DFT results

[DFT-PBEsol] AlMnPd6 (space group P4/mmm): cell volume per atom = 14 Å³ per atom
[DFT (LDA)] KAg3HfTe4 (space group P-43m): cell volume per atom = 33 Å³ per atom
[SevenNet-l3i5 (machine-learned potential)] La₄SSe₂W (space group Fmmm, #69): cell volume per atom = 28 Å³ per atom
[HISS] ClLaNiO₆ (space group P312, #149) (remark: not the ground state): cell volume per atom = 12 Å³ per atom
[DFT (LDA)] CuHf₂IrTi₂ (space group P4/mmm, #123), -2.4% (001) biaxial strain: cell volume per atom = 16 Å³ per atom
[PET-OMat-S (machine-learned potential)] Cr₃Ge (space group Fm-3m, #225), -0.5% (111) biaxial strain: cell volume per atom = 13 Å³ per atom
[DFT-PBEsol] F₆MgMo (space group P-31c, #163), +0.8% (0001) biaxial strain: cell volume per atom = 13 Å³ per atom
[GFN1-xTB (tight binding)] Al₇As₄PSb₂ (space group R3m, #160): cell volume per atom = 23 Å³ per atom
[MS2] Co₃RuY₂ (space group R-3m, #166) (remark: doubtful): cell volume per atom = 16 Å³ per atom
[r2SCAN+D3(BJ)-ATM] AgCu₄Pt₃ (space group Pmm2, #25), -2% [010] uniaxial strain: cell volume per atom = 14 Å³ per atom
[DFT-PBEsol] CGe (space group P3m1, #156): cell volume per atom = 12 Å³ per atom
[DFT-HSE06] tetragonal CaO₃Ti (space group I4/mcm, #140): cell volume per atom = 11 Å³ per atom; vs experimental value: volume 11.76 Å³/atom (298 K, diffraction)
[DFT-r2SCAN] FeNiAl2 (space group P4/mmm): cell volume per atom = 12 Å³ per atom
[DFT-HSE06] P₂SiZn (space group Pna2₁, #33), +1.5% [100] uniaxial strain: cell volume per atom = 19 Å³ per atom
[SCAN] Bi₂Ru (space group C2/m, #12): cell volume per atom = 25 Å³ per atom
[SevenNet-l3i5 (machine-learned potential)] CrZn (space group P4/mmm, #123) (remark: not the ground state): cell volume per atom = 13 Å³ per atom
[SevenNet-l3i5 (machine-learned potential)] Ga₂Pu (space group P6/mmm, #191), +0.75% (11-20) biaxial strain: cell volume per atom = 21 Å³ per atom
[r2SCAN+D3(BJ)] BiSc₅Se₆Te₃ (space group P3m1, #156): cell volume per atom = 27 Å³ per atom
[PET-OMat-S (machine-learned potential)] CaCoCu4O6 (space group Pmm2): cell volume per atom = 11 Å³ per atom
[DFT-r2SCAN] BaGeIn₄Si₂ (space group P4/mmm, #123): cell volume per atom = 26 Å³ per atom
[SCAN+rVV10] GeSe (space group Pm-3m): cell volume per atom = 20 Å³ per atom; vs experimental value: GeSe (Pnma): volume 22.91 Å³/atom (diffraction)
[r2SCAN+D3(BJ)-ATM] Al₄ScTa₂ (space group I4/mmm, #139): cell volume per atom = 17 Å³ per atom
[HSE06+D3(BJ)] Hf₂ReS₃Se₃ (space group Cm, #8), +0.5% (001) biaxial strain: cell volume per atom = 21 Å³ per atom
[DFT-r2SCAN] Mo₂O₈PbSr (space group I-4, #82), -0.8% [001] uniaxial strain: cell volume per atom = 15 Å³ per atom